GFN1-xTB (tight binding) gives trigonal Ga3PAs2 (P3m1) (P3m1-ordered, unlike-pair fraction 33%) a cell volume per atom of 23.5 A^3/atom.
PET-MAD-S 1.6 (machine-learned potential) gives hexagonal La2VMoN4 (P-6m2) (+3% (0001) biaxial strain) a cell volume per atom of 13.0 A^3/atom.
PET-MAD-S 1.6 (machine-learned potential) gives AlSbO4 (P3121) (at 3 GPa) a cell volume per atom of 14.0 A^3/atom.
LDA gives cubic Cd3HgS4 (P-43m) a cell volume per atom of 24.5 A^3/atom.
LDA predicts that half-Heusler titanium cobalt antimonide (F-43m) (-1.2% [110] uniaxial strain) has a cell volume per atom of 16.0 A^3/atom.
PBE predicts that tetragonal CaFe2P2 (I4/mmm) has a cell volume per atom of 14.6 A^3/atom. Experiment gives it a volume of 14.84 Å³/atom (diffraction).
vdW-DF-cx predicts that trigonal SnSTe (P3m1) (pressurized to 2 GPa) has a cell volume per atom of 25.0 A^3/atom.
PBE gives CdHgTe2 (P-4m2) a cell volume per atom of 37.1 A^3/atom.
TPSS predicts that CuSbF4 (R-3m) has a cell volume per atom of 13.6 A^3/atom.
r2SCAN+D3(BJ) predicts that tetragonal MgPb (P4/mmm) (remark: doubtful: it relaxed to a cell whose proportions differ from the given one's by over 8%) has a cell volume per atom of 24.9 A^3/atom.
PBE gives trigonal LuYAl2O6 (P-3m1) a cell volume per atom of 11.8 A^3/atom.
PBEsol predicts that monoclinic CrMnPGe (Cm) (-2% [100] uniaxial strain) (remark: doubtful) has a cell volume per atom of 12.3 A^3/atom.
PBEsol predicts that orthorhombic HfGe2SiO8 (Pmmm) (+0.5% [001] uniaxial strain) has a cell volume per atom of 9.9 A^3/atom.
r²SCAN predicts that BaCuRuAs2 (I-4m2) (+1.5% biaxial strain in the (001) plane) has a cell volume per atom of 21.6 A^3/atom.
PBEsol predicts that monoclinic Cd10SSe9 (Cm) has a cell volume per atom of 27.8 A^3/atom.
LDA gives orthorhombic Lu4PdGe8 (Pmm2) (pressurized to 5 GPa) a cell volume per atom of 17.8 A^3/atom.
PBEsol gives rhombohedral PbGe4Se3Te2 (R3m) (-1.2% (0001) biaxial strain) a cell volume per atom of 24.5 A^3/atom.
PBEsol gives cubic KCaPbNbO6 (F-43m) a cell volume per atom of 13.7 A^3/atom.
EAM (force field) gives D023 zirconium trialuminide (pressurized to 6 GPa) a cell volume per atom of 17.2 A^3/atom. Measurements on ZrAl3 (I4/mmm) at ambient pressure find a volume of 17.34 Å³/atom (diffraction).
r2SCAN+rVV10 predicts that orthorhombic titanium monosilicide (TiSi) (Cmmm) has a cell volume per atom of 14.3 A^3/atom.
CHGNet 0.3.0 (machine-learned potential) predicts that AgAlTe2 (I-42d) has a cell volume per atom of 31.2 A^3/atom. In experiments on it, the volume is 29.31 Å³/atom (diffraction).
PBE predicts that cubic AlB3N4 (P-43m) (+1.5% [111] uniaxial strain) has a cell volume per atom of 7.2 A^3/atom.
GFN1-xTB (tight binding) predicts that trigonal Mo2S3Se (P3m1) (pressurized to 1.5 GPa) (remark: doubtful: it relaxed to a cell whose proportions differ from the given one's by over 8%) has a cell volume per atom of 17.9 A^3/atom.
PBE gives cubic rhodium dioxide (RhO2) (Fm-3m) a cell volume per atom of 9.9 A^3/atom.
rVV10 predicts that trigonal WSnTe4 (P3m1) has a cell volume per atom of 30.2 A^3/atom.
EAM (force field) predicts that tetragonal FePt4Co3 (P-4m2) (+1.5% (001) biaxial strain) has a cell volume per atom of 12.9 A^3/atom.
PBE+D3 gives orthorhombic silicon disulfide (Ibam) (-1.5% [010] uniaxial strain) a cell volume per atom of 24.5 A^3/atom. Measurements on unstrained SiS2 (Ibam) find a volume of 24.96 Å³/atom (diffraction).
PBEsol predicts that tetragonal Ag2InGaTe4 (I-4) has a cell volume per atom of 31.4 A^3/atom.
MACE-MPA-0 (machine-learned potential) gives monoclinic Zr3NiSi4 (Pm) a cell volume per atom of 16.4 A^3/atom.
SevenNet-l3i5 (machine-learned potential) gives fcc nickel a cell volume per atom of 10.8 A^3/atom. Measurements on it find a volume of 10.94 Å³/atom (293 K, diffraction).
PET-OMAD-S (machine-learned potential) gives GeSi2N4 (Pm) (-1.2% biaxial strain in the (100) plane) a cell volume per atom of 10.9 A^3/atom.
PBE+D3(BJ) predicts that Li4SrTe2Br2 (P4/mmm) has a cell volume per atom of 28.1 A^3/atom.